{"formula": "chalcopyrite MgSiAs2", "sg": "I-42d", "case": "P(As) defect, 1 out of 16", "xc": "optB88-vdW", "remark": "doubtful: it includes the strain energy of another functional's geometry", "substitution energy [eV]": -0.28}
{"formula": "pyrargyrite Ag3SbS3", "sg": "R3c", "case": "neutral Sb vacancy, 28-atom cell", "xc": "GGA-PBEsol", "mean outward shift of the defect site's first shell of neighbours [Å]": -0.223, "largest shift of a host atom [Å]": 0.629}
{"formula": "Ta-W compound Ta2W", "sg": "Fmmm", "case": "(100) surface plane, thickness t = 4.8 Å", "xc": "GGA-PBEsol", "mean distance to the nearest neighbour [Å]": 2.627, "distance between the film's outermost nuclei [Å]": 2.878, "shortest distance between two atoms [Å]": 2.604}
{"formula": "InGaPSb", "sg": "R3m", "case": "Cd(Ga) defect, 1 out of 7", "xc": "MACE-MPA-0 (machine-learned potential)", "substitution energy [eV]": -0.15}
{"formula": "ZnSiO3", "sg": "C2/m", "case": "(001) surface, 11.0 Å film", "xc": "GGA-PBEsol", "mean distance to the nearest neighbour [Å]": 1.769, "distance between the film's outermost nuclei [Å]": 9.734, "shortest distance between two atoms [Å]": 1.680}
{"formula": "bcc Fe", "sg": "Im-3m", "xc": "WC", "calculated band gap [eV]": 0.00, "experimental value": "band gap = 0 eV (a metal, no gap)"}
{"formula": "RuCoGeSi", "sg": "P21", "case": "(100) surface plane, thickness t = 13.9 Å", "xc": "r2SCAN meta-GGA", "remark": "doubtful", "work function [eV]": 4.44}
{"formula": "Ti2ZrCN2", "sg": "P3m1", "case": "(11-20) surface, 4.6 Å film", "xc": "GGA-PBEsol", "mean distance to the nearest neighbour [Å]": 2.070, "distance between the film's outermost nuclei [Å]": 3.239, "shortest distance between two atoms [Å]": 1.988}
{"formula": "cadmium zinc selenide CdZnSe2", "sg": "P3m1", "case": "As(Se) defect (next to 3 Cd and 1 Zn), 1 out of 18", "xc": "GGA-PBEsol", "remark": "doubtful", "net spin moment of the cell [μB]": 0.499, "largest spin moment on one atom [μB]": 0.103}
{"formula": "Cd2Hg3ZnSe6", "sg": "Cm", "case": "Cl substituting for Se (next to 2 Hg and 2 Zn), 16.7% Cl", "xc": "r2SCAN meta-GGA", "remark": "doubtful", "lattice constant c [Å]": 7.144}
{"formula": "Hf2Se3Te", "sg": "P21/m", "case": "neutral Se vacancy (site 1 of 3), 24-atom cell", "xc": "PBE+D3(BJ)", "mean outward shift of the defect site's first shell of neighbours [Å]": 0.055, "largest shift of a host atom [Å]": 0.088}
{"formula": "gold oxide Au2O3", "sg": "Fdd2", "case": "V(O) (q = 0) defect (2-fold site), 30-atom cell, Au-rich growth conditions", "xc": "GGA-PBEsol", "formation energy [eV]": 0.72}
{"formula": "GaBP2", "sg": "R3m", "xc": "DFT-LDA", "bulk modulus [GPa]": 117}
{"formula": "anti-CdCl2-type Cs2O", "sg": "R-3m", "case": "(11-20) surface plane, thickness t = 4.1 Å", "xc": "GGA-PBEsol", "electron affinity [eV]": 1.23, "experimental value": "Cs2O (R-3m): electron affinity = 0.6 eV (approximate)"}
{"formula": "alpha-Al2O3", "sg": "R-3c", "case": "(0001) surface, 4.4 Å film", "xc": "GGA-PBE", "surface energy [J/m²]": 1.66, "experimental value": "Al2O3 (R-3c): mean surface energy = 1 J/m² (from equilibrium with liquid nickel, sessile drop)"}
{"formula": "NaH", "sg": "I4/mmm", "case": "neutral Na vacancy, under +1% of biaxial strain in the (001) plane, 32-atom cell, H-rich", "xc": "GGA-PBEsol", "remark": "doubtful: it includes the strain energy of another functional's geometry", "formation energy [eV]": 2.62}
{"formula": "hafnium zirconium selenide HfZr3Se8", "sg": "P-3m1", "case": "isolated sheet, 2L", "xc": "PBE+D3(BJ)", "mean distance to the nearest neighbour [Å]": 2.679, "height between the outermost atoms [Å]": 9.240, "mean spacing of the layers [Å]": 6.058}
{"formula": "K2H6SnO6", "sg": "R-3", "xc": "GGA-PBE", "volume [Å³ per atom]": 11.0, "experimental value": "volume = 10.55 Å³/atom (diffraction)"}
{"formula": "tantalum zirconium nitride Ta2ZrN3", "sg": "P-62m", "case": "(10-10) surface plane, thickness t = 9.2 Å", "xc": "GGA-PBE", "surface energy [J/m²]": 2.78}
{"formula": "cadmium mercury zinc selenide CdHg2Zn3Se6", "sg": "Cm", "case": "(010) surface plane, thickness t = 12.7 Å", "xc": "GGA-PBE", "ionization potential [eV]": 5.59}
{"formula": "molybdenum oxide MoO3", "sg": "Pnna", "case": "V(O) (q = 0) defect (next to 2 Mo), supercell size: 32 atoms", "xc": "r2SCAN meta-GGA", "calculated widest gap near the Fermi level [eV]": 1.894, "calculated gap between filled and empty levels [eV]": 0.114, "experimental value": "undoped MoO3 (Pnma): band gap = 2.8 eV (powder, diffuse reflectance)"}
{"formula": "tantalum niobium carbide TaNbC", "sg": "P3m1", "case": "(11-20) surface plane, thickness t = 7.8 Å", "xc": "GGA-PBEsol", "work function [eV]": 3.57}
{"formula": "cubic perovskite BaNbO3", "xc": "MACE-MPA-0 (machine-learned potential)", "volume [Å³ per atom]": 14.3, "experimental value": "volume = 13.18 Å³/atom (diffraction)"}
{"formula": "Ge18SnC5", "sg": "P31m", "xc": "PBE+D3", "remark": "doubtful: it includes the strain energy of another functional's geometry", "formation energy [eV per atom]": 0.49}